First-principles data

Li on the Zn site (Li_Zn) in CdZn3Se4 [P-43m, cubic] was studied in the study of a defect (r²SCAN, against HSE06's band edges, with one trapped carrier's self-interaction removed), where its defect formation energy at mid-gap under the most favorable growth conditions equals 0.08 eV.
Within r²SCAN+rVV10, Ta2OsB2 [P4/mnc, tetragonal] is found to have a magnetic moment of 0.00 Bohr magnetons per atom.
Mn on the Al site (Mn_Al) in 2H-aluminum nitride was studied in the study of a defect (r²SCAN, against HSE06's band edges), where its defect formation energy at mid-gap under the most favorable growth conditions equals 1.30 eV, its defect-related photoluminescence (PL) peak energy equals 2.11 eV and its classical capture barrier equals 1.43 eV.
Within the study of a defect in HSE06 (on r²SCAN+rVV10's structures), the F interstitial (F_i) in β-vanadium pentoxide is found to have a HSE06 donor charge transition level below the conduction band minimum of 1.12 eV, an EA − E_VBM of the defect (HSE06) of 2.28 eV and a HSE06 trap depth of the deepest defect level, relative to the nearest band edge of 1.17 eV.
Within r2SCAN, Zn3Ta2O8 [C2/c, monoclinic] is found to have a V/N of 12.3 Å3/atom. Experiment gives it a volume of 12.26 Å³/atom (diffraction).
CeRhSi2 [Cmcm, orthorhombic] was studied in r²SCAN+rVV10, where its maximum magnetic moment on an individual atom equals 0.65 μ_B, its μ_0M_s equals 0.00 T, its absolute value of the spin polarization at EF equals 0.0 % and its magnetic energy difference ΔE = E_other − EFM (lowest-energy other order) equals -4 meV per magnetic atom.
Within r2SCAN, the (1 1 2) surface plane of Lu2Ir2Ga [Immm, orthorhombic] is found to have a γ_surf of 1.44 J/m2.
Within r2SCAN, the (100) surface of GeSi31 [I-43m] (another cut) (remark: may be polar) is found to have a γ_surf of 1.59 J/m2.